{"compound": "TiNb15", "space_group": "Pm-3m", "method": "r²SCAN+D3(BJ)-ATM", "cell volume per atom [Å^3/atom]": 17.8}
{"compound": "K2TeBr6", "space_group": "I4/m", "expt.": "K2TeBr6 (Fm-3m): volume 34.47 Å³/atom (diffraction)", "method": "r2SCAN meta-GGA", "cell volume per atom [Å^3/atom]": 34.3}
{"compound": "MnCo5Ga2", "space_group": "I4/mmm", "system": "-1% biaxial strain in the (110) plane", "method": "DFT (PBEsol)", "cell volume per atom [Å^3/atom]": 11.3}
{"compound": "RhPtW₆", "space_group": "P4/mmm", "system": "pressurized to 3 GPa", "method": "DFT (PBEsol)", "cell volume per atom [Å^3/atom]": 15.2}
{"compound": "Y₂AsSb", "space_group": "P3m1", "system": "pressurized to 6 GPa", "method": "SOGGA", "cell volume per atom [Å^3/atom]": 24.5}
{"compound": "Nb₁₂Li₇O₂₄", "space_group": "P1̄", "method": "DFT (PBEsol)", "cell volume per atom [Å^3/atom]": 10.8}
{"compound": "Al2SnN", "space_group": "P63/mmc", "method": "DFT (PBEsol)", "cell volume per atom [Å^3/atom]": 15.1}
{"compound": "CsIBr", "space_group": "Cm", "system": "ordering with Cm symmetry, 25% of pairs unlike", "method": "HSE06 hybrid DFT", "cell volume per atom [Å^3/atom]": 54.4}
{"compound": "Al₃MgSr₂", "space_group": "Cm", "expt.": "Al3MgSr2 (P63/mmc): volume 29.69 Å³/atom (293 K, diffraction)", "method": "r2SCAN meta-GGA", "cell volume per atom [Å^3/atom]": 26.9}
{"compound": "Ni3Ag", "space_group": "Pm-3m", "method": "PET-OMat-S (machine-learned potential)", "cell volume per atom [Å^3/atom]": 12.4}
{"compound": "Mo5Mn3", "space_group": "P4/mmm", "method": "DFT (PBEsol)", "cell volume per atom [Å^3/atom]": 13.7}
{"compound": "RuNiCo", "space_group": "P3m1", "method": "SevenNet-0 (machine-learned potential)", "cell volume per atom [Å^3/atom]": 12.2}